DFT results

KNaAg$_{4}$S$_{3}$ (space group Cm)
functional: DFT-LDA
remark: doubtful: it includes the strain energy of another functional's geometry
formation energy: -0.5 eV/atom

Ni2GeSi (space group Pmn21)
functional: PET-OMat-S (machine-learned potential)
remark: without LO-TO splitting
highest zone-center phonon: 383 cm-1

InGaZnO$_{4}$ (space group R3m), (11-20) facet, 6.6 Å film
functional: DFT-LDA
electron affinity: 5.0 eV

ThGaSi (space group I-4m2)
functional: r2SCAN meta-GGA
density of states within about 0.4 eV of the Fermi level: 0.603 states/eV per atom

TaN, (11-20)-oriented slab, about 9 Å thick, with Mo for the outermost Ta
functional: DFT (PBE)
work function: 4.4 eV

SrAuSi$_{3}$ (space group I4mm), (100) facet, 4.4 Å film
functional: r2SCAN+D3(BJ)
work function: 4.1 eV

TaB2, (11-20) film, about 9 Å thick, with Nb for the outermost Ta
functional: DFT (PBEsol)
work function: 4.7 eV

SnZnSSe (space group P3m1)
functional: HSE06@PBE
theoretical band gap: 1.8 eV

Ba$_{4}$BiSb (space group I4mm)
functional: SevenNet-0 (machine-learned potential)
bulk modulus: 20 GPa

NiO (space group P42/mmc), (101) surface, 9.7 Å film
functional: PBEsol+U
remark: doubtful: it includes the strain energy of another functional's geometry
surface energy: 1.5 J/m2

MnP-type WP, (100) facet, 11.4 Å film
functional: DFT (PBEsol)
density of states within about 0.2 eV of the Fermi level: 0.460 states/eV per atom

K$_{2}$RhF$_{6}$, (10-10)-oriented slab, about 10 Å thick, with Na for the outermost K
functional: DFT (PBEsol)
work function: 6.2 eV

BiPd (space group P6$_{3}$/mmc), (11-20) facet, 8.5 Å film
functional: DFT (PBE)
remark: doubtful
density of states within about 0.2 eV of the Fermi level: 0.569 states/eV per atom

PtPdZn$_{2}$ (space group Cmcm), (010) facet, 8.1 Å film
functional: DFT (PBEsol)
remark: doubtful
density of states within about 0.2 eV of the Fermi level: 0.360 states/eV per atom

1T-TiSe$_{2}$, 2D form, 3 layers
functional: r2SCAN+D3(BJ)
mean distance to the nearest neighbour: 2.547 Å
height between the outermost atoms: 15.17 Å
mean spacing of the layers: 6.060 Å

GaPSe$_{4}$ (space group I-4), (100) facet, 6.0 Å film
functional: revPBE
remark: doubtful: it includes the strain energy of another functional's geometry
surface energy: 0.3 J/m2

Co$_{2}$PdNi (space group Pmmm)
functional: SevenNet-0 (machine-learned potential)
shear modulus (Hill average): 65.43 GPa
Young's modulus (Hill average): 177.7 GPa
Poisson's ratio (Hill average): 0.358
longitudinal speed of sound in a polycrystal: 5.526 km/s
transverse speed of sound in a polycrystal: 2.602 km/s
elastic Debye temperature: 379.2 K

RbAg4In6 (space group P-6m2), Hg substituting for Ag (9-fold site), 12.5% Hg
functional: DFT (PBEsol)
density of states within about 0.4 eV of the Fermi level: 0.338 states/eV per atom

ordered W$_{0.5}$Mo$_{0.5}$N (space group P6$_{3}$/mmc), (11-20) facet, 5.7 Å film
functional: DFT (PBE)
work function: 4.4 eV

WMoSi4 (space group P21/m), Al substituting for Si (next to 2 Mo, 5 Si and 3 W), 1 in 16
functional: DFT (PBEsol)
substitution energy: 0.3 eV

Ta$_{2}$Si (space group I4/mcm), (101) facet, 7.9 Å film
functional: r2SCAN meta-GGA
work function: 4.0 eV

Si5CGe4 (space group I-4m2)
functional: DFT (PBEsol)
formation energy: 0.2 eV/atom

hexagonal BaCoO$_{3}$
functional: DFT-LDA
density of states within about 0.4 eV of the Fermi level: 0.465 states/eV per atom
spin polarisation near the Fermi level: -65.36 %
largest spin moment on one atom: 0.771 μB
experiment: ordered moment 0.53 μB (for Co, by neutron diffraction, on a powder)

RuCo$_{5}$Ni (space group Cm), (010) facet, 6.3 Å film
functional: DFT (PBE)
mean distance to the nearest neighbour: 2.405 Å
distance between the film's outermost nuclei: 4.938 Å
shortest distance between two atoms: 2.367 Å

AgCoAl (space group I4mm), (100) facet, 4.3 Å film
functional: r2SCAN meta-GGA
work function: 4.0 eV

GeSiN$_{2}$O (space group Cm), (010) facet, 4.5 Å film
functional: RPBE
theoretical smallest direct gap: 0.731 eV

MoFe$_{2}$B$_{4}$ (space group Immm)
functional: DFT (PBEsol)
density of states within about 0.2 eV of the Fermi level: 0.530 states/eV per atom
spin polarisation near the Fermi level: -61.66 %
largest spin moment on one atom: 0.710 μB

Sn$_{2}$SiGe$_{3}$ (space group P3m1), substitutional Al impurity at the Sn site (next to 3 Ge and 1 Si), 1 in 8
functional: DFT-LDA
substitution energy: 0.0 eV

AgPd3 (space group Pm-3m)
functional: EAM (force field)
energy of mixing from Ag and Pd in the Fm-3m structure: 55.25 meV/atom

Ga$_{3}$Al$_{3}$As$_{5}$P (space group Cm)
functional: AM05
hole mass (harmonic mean over directions): 0.180 m_e

InSb (space group P3m1)
functional: r2SCANh
theoretical widest gap near the Fermi level: 0.330 eV
theoretical gap between filled and empty levels: 0.330 eV
experiment: InSb (sphalerite, F-43m): band gap 0.17 eV (300 K, direct)

BaPbCaWO$_{6}$ (space group I-4)
functional: DFT (PBE)
volume: 15 Å³/atom